First-principles data

Crystal, Space group, System, Method, Calculated minimum direct band gap [eV], lab value
ordered W0.5Mo0.5STe, -, "sheet, +2% biaxial strain in its plane", HSE06@PBE, 1.431, -
LiNbO3, C2/m, -, LAK, 4.205, LiNbO3 (R3c): smallest direct gap 4.12 eV (optical absorption)
hexagonal BN, -, -3% biaxial strain in the (0001) plane, vdW-DF, 3.882, "BN (hexagonal layered, P63/mmc): smallest direct gap 6.36 eV (film, 300 K, photocurrent excitation spectroscopy)"
Pb3ZrTi2O9, Pm, +1.5% shear strain between [100] and [010], rSCAN, 2.611, -
cubic BaSnO3, Pm-3m, -1.2% biaxial strain in the (110) plane, DFT-PBE, 1.148, "unstrained BaSnO3 (cubic perovskite, Pm-3m): smallest direct gap 3.1 eV (single crystal, optical transmission)"
ScBAl2N4, P3m1, -, PBEsol0, 3.871, -
cotunnite HfO2, -, -, DFT (LDA), 3.240, "HfO2 (monoclinic, P21/c): smallest direct gap 5.61 eV (powder, 300 K, diffuse reflectance)"
ordered Cd0.5Zn0.5WO4, P2, +2.4% uniaxial strain along [100], PBE0@PBE, 5.512, -
ordered HfSn0.5Ge0.5O4, P2/m, -, DFT (LDA), 1.866, -
wurtzite MgO, -, -, GW (G0W0@PBE), 5.639, "MgO (rock-salt, Fm-3m): band gap 7.8 eV (approximate)"
beta-GaAlO3, C2/m, -, vdW-DF-cx, 3.005, "GaAlO3 (alloy, R-3c): band gap 6.45 eV (film, XPS energy-loss onset)"
BiCuSeO, P4/nmm, at 10 GPa, WC, 0.653, -
ordered Ti0.5Hf0.5O2, Cmmm, +1.6% biaxial strain in the (001) plane, GW (G0W0@PBE), 3.846, -
PbTiO3, R3m, -, GW (G0W0@PBE), 3.923, -
SnSSe, C2/m, -2% uniaxial strain along [010], GW (G0W0@PBEsol), 1.598, -
Ga3As2Sb, I-4m2, -, HSEsol, 0.849, -